DFT results

r2SCAN+rVV10 predicts that Li4Ta3NbO12 in No. 146 has a mean atomic volume of 10.4 Å³ per atom.
r2SCAN+rVV10 predicts that RbPdCd3 in No. 74 has a mean atomic volume of 28.2 Å³ per atom.
HSE06 predicts that Rb4SnO4 in No. 2 has a mean atomic volume of 22.9 Å³ per atom. As measured, it has a volume of 22.45 Å³/atom (293 K, diffraction).
r2SCAN+rVV10 predicts that In2GeSe2 in No. 164 has a mean atomic volume of 28.2 Å³ per atom.
r2SCAN predicts that RhBe16Sn7Ge8As32 in No. 81 has a mean atomic volume of 20.8 Å³ per atom.
HSE06 gives Ba3(AsO4)2 in No. 166 a mean atomic volume of 15.9 Å³ per atom. As measured, it has a volume of 15.63 Å³/atom (diffraction).
HSE06 predicts that KLaO2 in R-3m has a mean atomic volume of 18.6 Å³ per atom. In experiments on it, the volume is 18.49 Å³/atom (diffraction).
HSE06 gives MgVO3 in No. 148 a mean atomic volume of 9.9 Å³ per atom. Experimentally, MgVO3 (Cmmm) has a volume of 13.88 Å³/atom (diffraction).
r2SCAN+rVV10 predicts that Ti6N in No. 162 has a mean atomic volume of 15.3 Å³ per atom.
r2SCAN gives Zn3WO6 in R3 a mean atomic volume of 10.7 Å³ per atom.
r2SCAN+rVV10 predicts that KAuGa3 in No. 107 has a mean atomic volume of 21.3 Å³ per atom.
r2SCANh gives Cu2GeTeS2 in Cc a mean atomic volume of 20.8 Å³ per atom.
r2SCAN0 gives SrZr7VO16 in P1 a mean atomic volume of 12.4 Å³ per atom.
r2SCAN predicts that Ca12Ti11Ge(BO3)24 in No. 2 has a mean atomic volume of 10.4 Å³ per atom.
PBEsol gives Co3Al2B2 in Cmmm a mean atomic volume of 9.6 Å³ per atom.
r2SCANh gives Pb3TiO5 in No. 4 a mean atomic volume of 18.0 Å³ per atom.
r2SCAN predicts that Ru3Ir in No. 194 has a mean atomic volume of 13.7 Å³ per atom.
r2SCAN predicts that ThNi2Ge2 in No. 139 has a mean atomic volume of 16.8 Å³ per atom.
r2SCAN gives Er3Cu3Sb4 in No. 220 a mean atomic volume of 21.4 Å³ per atom.
r2SCAN+rVV10 gives Ag5Cd3 in Cmmm a mean atomic volume of 18.0 Å³ per atom.
r2SCAN+rVV10 gives Fe3Pd8 in No. 12 a mean atomic volume of 14.2 Å³ per atom.
r2SCAN gives AuCr7N16 in No. 38 a mean atomic volume of 8.9 Å³ per atom.
r2SCAN+rVV10 gives ordered Hg0.2Cd0.8S in No. 82 a mean atomic volume of 25.1 Å³ per atom.
r2SCAN predicts that TbCoGe in No. 62 has a mean atomic volume of 17.8 Å³ per atom.